compound & space group & case & functional & remark & calculated band gap [eV] & experiment \\
\hline
TlSe-type TlInS2 & I4/mcm & - & HSE06 & - & 1.49 & TlInS2 (C2/c): band gap = 2.2 eV (indirect) \\
orthorhombic-I HfO2 & Pbca & - & HSE06@PBE & - & 5.86 & HfO2 (amorphous): band gap = 5.7 eV (electron energy loss spectroscopy) \\
TiTaCoAl$_{3}$ intermetallic & Amm2 & +2.25% biaxial strain parallel to (010) & vdW-DF-cx & - & 0.00 & - \\
Mo$_{6}$S$_{8}$Sb & R$\bar{3}$ & - & LAK & - & 0.00 & - \\
GeSi$_{5}$ & C2/m & [010] axis strained uniaxially by -3% & LDA & - & 0.00 & - \\
ordered ZnS$_{0.6}$Se$_{0.4}$ & R3m & - & PBE0 & - & 3.34 & - \\
α-FeHO$_{2}$ & - & +3% biaxial strain parallel to (010) & TASK & - & 2.11 & - \\
AgLiTa2O6 & Cmmm & - & HSE06@PBE & - & 3.52 & - \\
ordered GeS$_{1.5}$Se$_{0.5}$ & - & two-dimensional (2D) nanosheet & PBEsol & - & 0.15 & - \\
ordered Ga$_{1.5}$Al$_{0.5}$O$_{3}$ & R3 & - & PBE0 & - & 5.51 & Ga1.5Al0.5O3 (alloy, monoclinic beta, C2/m): band gap = 5.15 eV (film, XPS energy loss onset) \\
GeZrO3 & Amm2 & on the lattice of GeSnO3 & HSEsol & - & 3.48 & - \\
Ga$_{4}$S$_{2}$SeTe & P3m1 & -1.2% biaxial strain parallel to (0001) & r2SCAN+D3(BJ) & - & 0.77 & - \\
CCaFKO$_{3}$ & P$\bar{6}$m2 & +1% biaxial strain parallel to (0001) & HSE06@PBE & - & 6.16 & - \\
Hf2CAl & Imm2 & - & WC & - & 0.00 & - \\
NbSe$_{2}$Ta$_{2}$Te$_{4}$ & Cm & - & optB88-vdW & - & 0.00 & - \\
C$_{4}$MoSi$_{2}$W & P3m1 & -0.5% biaxial strain parallel to (0001) & LDA & - & 0.00 & - \\
cubic AlKO$_{2}$ & - & - & HSE06@PBE & - & 4.50 & - \\
Ga$_{3}$PSb$_{2}$ & I4/mmm & - & r2SCAN+rVV10 & - & 0.00 & - \\
GeS & - & two-dimensional (2D) nanosheet, under an in-plane biaxial strain of +1.5% & PBE & - & 1.88 & - \\
CdMnS$_{2}$ (cadmium manganese sulfide) & Cm & [100] axis strained by +2.4%, remaining dimensions unchanged & LDA & - & 1.01 & unstrained Mn0.5Cd0.5S (alloy): optical gap = 2.24 eV (powder, direct-gap plot, (αhν)^2, diffuse reflectance Tauc plot) \\
ordered GaTe$_{0.5}$S$_{0.5}$ & Ima2 & - & HSE06@PBE & - & 0.47 & - \\
AsGaInP & C2 & C2 site ordering & HSE06@PBE & - & 0.79 & - \\
AlAsGaN & R3m & - & PBEsol & - & 0.00 & - \\
InAl3O6 & Cm & +0.8% biaxial strain in the (010) plane & PBEsol & - & 3.05 & - \\
TiO$_{2}$ (titanium oxide) & P3$_{1}$21 & with the lattice vectors of GeO$_{2}$ & HSEsol & - & 5.12 & unstrained TiO2 (phase not stated): band gap = 3.05 eV (above 800 K) \\
ZrSSe & P3m1 & - & PBE & - & 0.41 & ZrSSe (P-3m1): band gap = 1.46 eV (single crystal, n-type, approximate) \\
CuITe$_{2}$ & P2$_{1}$/c & +6.75% [001]/[010] shear strain & PBE+D3(BJ) & doubtful: it relaxed to a cell whose proportions differ from the given one's by over 8% & 0.62 & unstrained CuITe2 (P21/c): optical gap = 1.2 eV (single crystal, 298 K, spectral reflectance) \\
GeMgO$_{3}$ & C2/m & [100] axis strained uniaxially by +0.75% & HSE06@PBE & - & 4.47 & unstrained GeMgO3 (Pbca): optical gap = 5.68 eV (polycrystal, 295 K, diffuse reflectance) \\
ScAl$_{3}$O$_{6}$ (scandium aluminum oxide) & Pm & - & PBE & - & 2.96 & - \\
PbSe (lead selenide) & - & two-dimensional (2D) nanosheet, under an in-plane biaxial strain of -2% & HSE06 & - & 1.54 & - \\
CoCl2 & - & sheet, +2% uniaxial strain along a shortest lattice vector & r²SCAN & - & 1.57 & - \\
hexagonal AlO$_{3}$Y & P6$_{3}$/mmc & [1$\bar{1}$00] axis strained uniaxially by -2.4% & LDA & - & 3.65 & - \\